DFT results

r2SCAN+D3(BJ) gives Cl₄W (space group C2/m) a lattice constant a of 11.76 Å, a lattice constant b of 6.440 Å, a lattice constant c of 8.099 Å, a density of 4.687 g/cm³, a mean distance to the nearest neighbour of 2.348 Å and a β of the conventional cell of 131.2 °. In experiments on it, a = 11.782, b = 6.475, c = 8.062 Å (single crystal, single-crystal X-ray diffraction, on the paper's own axes) and the density is 4.624 g/cm³ (298 K). r²SCAN gives In₃Sn (space group P4/mmm) a lattice constant a of 4.762 Å and a lattice constant c of 4.689 Å.